Computed values

| crystal | space group | system | experiment | theory | remark | mean atomic volume [A^3/atom] |
|---|---|---|---|---|---|---|
| VMo2 | P2_1/m | - | - | MS0 | - | 14.8 |
| ScFeC2 | Amm2 | - | - | r²SCAN | doubtful | 10.6 |
| W2V2STe7 | P3m1 | - | - | rev-vdW-DF2 | - | 24.2 |
| Mg2SnCdSe4 | C2/m | (010) in-plane biaxial strain of +1.5% | - | HSE06 | - | 23.2 |
| Cu2B2S3Se | P1 | - | - | HSE06 | - | 14.8 |
| RuCu6Pd2 | Immm | - | - | r²SCAN | - | 12.6 |
| WGe2 | I4/mmm | (110) in-plane biaxial strain of -2.4% | - | MACE-MPA-0 (machine-learned potential) | - | 14.9 |
| YPdAl5 | P4/mmm | - | - | HISS+SOC | - | 18.1 |
| TaTiCo6 | Pmm2 | - | - | MACE-MPA-0 (machine-learned potential) | - | 12.0 |
| Cu2HgSiSe2Te2 | Fmm2 | - | - | PBEsol | - | 24.7 |
| C7H8Se | P21 | at 1 GPa | - | rVV10 | - | 9.8 |
| PbZrO3 | R-3 | +1% uniaxial strain along [0001] | unstrained PbZrO3 (Pbam): volume = 14.25 Å³/atom (300 K, diffraction) | HSE06 | doubtful: it relaxed to a cell whose proportions differ from the given one's by over 8% | 19.2 |
| UNi2In | Fm-3m | (001) in-plane biaxial strain of +1.2% | - | HSE06 | doubtful: the cells may be in different spin or electronic states, so their differences needn't come from the stated change | 17.1 |
| Mg2Co2Ge | P4/mbm | - | - | r²SCAN | doubtful | 14.7 |
| Co5CuAg6 | Cmmm | - | - | SevenNet-0 (machine-learned potential) | - | 14.7 |
| TaCu2Al5 | I4/mmm | at p = 6 GPa | - | HSE06 | - | 14.0 |
| Au2CuAlTe4 | Aem2 | - | - | PET-OMat-S (machine-learned potential) | - | 29.3 |
| Cd3ZnS2Te2 | Pmm2 | - | - | PBEsol | - | 27.7 |
| wurtzite MgS | P6_3mc | - | MgS (Fm-3m): volume = 17.61 Å³/atom (diffraction) | MACE-MPA-0 (machine-learned potential) | - | 23.2 |
| Hf6SnSi | Pm-3 | - | - | LDA | - | 19.4 |
| Ir2Ge3 | C2/c | - | - | r²SCAN | - | 17.7 |
| La3SnC2 | I4/mmm | - | - | AM05 | - | 24.2 |
| Hg3Zn5S6Te2 | P3m1 | uniaxially strained by +0.5% along [0001] | - | PBEsol | - | 23.6 |
| PbH4 | C2/c | - | - | SCAN+rVV10 | - | 14.8 |
| InSnCu2 | P-6m2 | - | - | LDA | - | 17.5 |
| KAuH3 | I4/mmm | - | - | MS1 | - | 15.0 |
| AgAu2Pb | Cmc2_1 | (100) in-plane biaxial strain of -1.5% | - | HSE06 | - | 21.1 |
| ScSbTe3 | Cmc2_1 | - | - | rev-vdW-DF2 | - | 32.3 |
| Cd3PtGa3Ge2 | P-62m | at p = 6 GPa | - | CHGNet 0.3.0 (machine-learned potential) | - | 18.5 |
| AgCrP2S6 | P2/c | uniaxially strained by +2.4% along [001] | unstrained AgCrP2S6 (P2/c): volume = 20.32 Å³/atom (diffraction) | rev-vdW-DF2 | not the ground state | 20.4 |
| K3Ag3SbAs | R3m | at p = 3 GPa | - | PET-OMat-S (machine-learned potential) | - | 27.3 |
| Ag2Cr2O7 | C2/m | - | Ag2Cr2O7 (P-1): volume = 13.74 Å³/atom (diffraction) | r²SCAN | - | 14.4 |